Computed values

| formula | symmetry | system | functional | remark | result | measured |
|---|---|---|---|---|---|---|
| Ga2 Pb2 Te5 | P-3m1, no. 164 | -3% biaxial strain in the (11-20) plane | DFT-LDA | - | calculated band gap 0.00 eV | - |
| C1 N4 Ti4 V1 | Immm, no. 71 | +1.6% biaxial strain in the (001) plane | GFN1-xTB (tight binding) | - | volume 8.9 Å³ per atom | - |
| Au1 Pd1 Sn1 Ti1 | F-43m, no. 216 | at 15 GPa | rev-vdW-DF2 | - | calculated band gap 0.00 eV | - |
| Cr2 F2 O3 Rb2 | Cm, no. 8 | - | PBE+U | - | formation energy -2.27 eV per atom | - |
| Co2 Fe15 La2 | R-3m, no. 166 | - | GGA-PBE | - | magnetic moment 2.04 μB per atom | - |
| SiGe3 | P3m1 | +1.5% biaxial strain in the (0001) plane, other dimensions held | GGA-PBE | - | energy relative to the unstrained cell 5.447 meV/atom; mean in-plane stress, positive in tension 2.412 GPa | - |
| Ga5 N6 Y1 | P3m1, no. 156 | - | GGA-PBE | - | electron effective mass 0.16 electron masses | - |
| MgZnCl4 | P-4m2 | +2% uniaxial strain along [110], other dimensions held | r2SCAN+D3(BJ) | - | mean distance to the nearest neighbour 2.313 Å; shortest distance from Zn to its first shell of neighbours 2.291 Å; longest distance from Zn to its first shell of neighbours 2.291 Å | - |
| ordered W0.75Mo0.25S2 | P-6m2, no. 187 | at 1.5 GPa | PBE+D3(BJ) | - | lattice constant a 3.140 Å; lattice constant c 23.81 Å; density 7.386 g/cm³; mean distance to the nearest neighbour 2.400 Å; shortest distance from S to its first shell of neighbours 2.394 Å; longest distance from S to its first shell of neighbours 2.402 Å | - |
| HfO2 | P42/nmc | - | CHGNet 0.3.0 (machine-learned potential) | without LO-TO splitting | highest zone-center phonon 654 cm⁻¹ | HfO2 (P21/c): highest zone-centre phonon 773 cm⁻¹ (Raman scattering) |
| Pb1 Si5 Sn2 | P-42m, no. 111 | - | DFT-LDA | - | volume 24.5 Å³ per atom | - |
| C2 Hf1 Si2 Sn1 | Imm2, no. 44 | on the lattice of GeSi2C2Sn | GGA-PBE | - | density of states within about 0.2 eV of the Fermi level 0.242 states/eV per atom | - |